How well do first-principles methods describe alpha-Pt2Si?

Lattice constant a: calculated: PBE 3.968 Å; B3LYP 4 Å; revPBE 3.986 Å; r²SCAN+D4 3.937 Å; AM05 3.926 Å; HSE06 3.933 Å; LDA 3.907 Å; revTPSS 3.933 Å; PBEsol 3.93 Å; r²SCAN+D3 3.931 Å; PBE0 3.949 Å; rVV10 4.006 Å; optB86b-vdW 3.954 Å; revPBE+D3 3.921 Å | lab: 3.933 Å (tetragonal); 3.93 Å (tetragonal)
Volume: calculated: PBEsol 15.3 Å³/atom; PBE 15.8 Å³/atom; OFR2 15.34 Å³/atom; HISS 15.15 Å³/atom; B3LYP 16.01 Å³/atom; PET-MAD (a learned potential that was trained on r²SCAN), at its own relaxed structure and not DFT's 15.45 Å³/atom; LDA 15.02 Å³/atom; r²SCAN+D3(BJ)-ATM 15.34 Å³/atom; HSE06 15.32 Å³/atom; HSE12 15.26 Å³/atom; WC 15.44 Å³/atom; vdW-DF 16.6 Å³/atom; vdW-DF2 17.22 Å³/atom; r²SCANh 15.28 Å³/atom | lab: 15.49 Å³/atom (diffraction)
Density: calculated: r²SCAN 14.99 g/cm³; r²SCAN+rVV10 15.13 g/cm³; PBEsol 15.14 g/cm³; PBE 14.65 g/cm³; LDA 15.42 g/cm³ | lab: 15.196 g/cm³ (α, ZrH2 type, at 34 at.% Si, X-ray density); 16.268 g/cm³ (X-ray)
Lattice constant c: calculated: PBE 6.018 Å; PBEsol 5.943 Å; r²SCAN+rVV10 5.928 Å; r²SCAN+D3 5.914 Å; r²SCAN 5.961 Å; r²SCANh 5.895 Å; PBE0 5.886 Å; rVV10 6.079 Å; LDA 5.9 Å; BLYP 6.177 Å; r²SCAN+D4 5.93 Å; HSE06 5.899 Å; B3LYP 6.003 Å; revTPSS 5.918 Å | lab: 5.91 Å; 5.963 Å (diffraction); 5.92 Å (ZrH2 type)
Formation energy: calculated: PET-OMAD-S (machine-learned potential) -0.511 eV/atom; MS2 -0.632 eV/atom; LDA -0.756 eV/atom; PBEsol -0.75 eV/atom; r²SCAN -0.769 eV/atom; SCAN -0.917 eV/atom; BEEF-vdW, with its ensemble's spread -0.663 eV/atom; the RPA on formation and cohesion (on r²SCAN's orbitals) -0.66 eV/atom; revPBE -0.712 eV/atom; the RPA on formation and cohesion (on PBEsol's orbitals) -0.68 eV/atom; PBE -0.717 eV/atom; HSEsol -0.862 eV/atom; HSE06 -0.851 eV/atom; B3LYP -0.743 eV/atom | lab: -213.4 kJ/mol, or -0.73719 eV/atom (formation enthalpy)